Simulation summary

Compound & Space group & Theory & Volume per atom [Å³ per atom] & expt. \\
\hline
FO$_3$SeTl & No. 2 & r2SCAN+rVV10 & 17 & - \\
GePtU & No. 186 & r²SCAN & 21 & GePtU (Imm2): volume 19.49 Å³/atom (diffraction) \\
CuTe$_2$Y & No. 166 & r²SCAN & 27 & - \\
Ba$_2$Cu$_3$F$_{12}$K$_2$ & No. 12 & GGA-PBE & 16 & - \\
La$_3$Te$_4$ & No. 12 & r²SCAN & 39 & La3Te4 (I-43d): volume 31.88 Å³/atom (diffraction) \\
RbNaHg2Cl6 & Pmn21 & r2SCAN+rVV10 & 25 & - \\
Cu$_5$Hf$_2$Li$_3$S$_8$ & No. 111 & GGA-PBE & 20 & - \\
S$_4$SiZn$_2$ & No. 121 & GGA-PBE & 21 & - \\
Mo$_3$Te$_4$ & No. 148 & r2SCAN+D4 & 26 & volume 24.94 Å³/atom (293 K, diffraction) \\
NaCu6O8 & Fm-3m & r²SCAN & 12 & - \\
rock-salt NdSe & Fm-3m & GGA-PBE & 27 & volume 25.40 Å³/atom (diffraction) \\
Tl2PbCdTe4 & I222 & r2SCAN+rVV10 & 31 & - \\
BeO$_3$Si & No. 20 & r²SCAN & 9 & - \\
SrSnSe2 & P21/m & vdW-DF-cx & 29 & - \\
AgO$_4$Re & No. 88 & GGA-PBE & 15 & volume 14.18 Å³/atom (297 K, diffraction) \\
Mn$_7$NiO$_{12}$ & No. 15 & r2SCAN+U & 10 & - \\
Cl$_2$Mg$_2$S & No. 164 & r2SCAN+rVV10 & 20 & - \\
NiO$_4$Pd$_2$ & No. 12 & PBE+U & 12 & - \\
Co2Ni2B & Ibam & r²SCAN & 10 & - \\
CuO$_6$V$_2$ & No. 2 & GGA-PBE & 14 & - \\
K$_2$S$_3$Sn & No. 36 & r²SCAN & 34 & - \\
KMnFe4O8 & C2/m & r2SCAN+U & 12 & - \\
Ag$_3$S$_3$Sb & No. 146 & r2SCAN+rVV10 & 24 & Ag3S3Sb (R3c): volume 21.94 Å³/atom (diffraction) \\
fluoborite (BF$_3$Mg$_3$O$_3$) & - & r²SCAN & 10 & volume 10.41 Å³/atom (diffraction) \\
CuNi$_3$O$_4$ & No. 12 & r2SCAN+U & 9 & - \\
elpasolite BiCl$_6$Cs$_2$Na & - & r2SCAN+rVV10 & 31 & volume 31.87 Å³/atom (298 K, diffraction) \\
CsCrBr2Cl & Pbcn & r2SCAN+rVV10 & 30 & - \\
HSeY & No. 187 & HSE & 17 & - \\
CaGeNi & No. 62 & r²SCAN & 18 & - \\
CrK$_3$Mn$_2$P$_3$ & No. 59 & r²SCAN & 23 & - \\
AsBeRb & No. 11 & r2SCAN+rVV10 & 27 & - \\
KLaPdO3 & C2/m & r²SCAN & 16 & volume 15.97 Å³/atom (294 K, diffraction) \\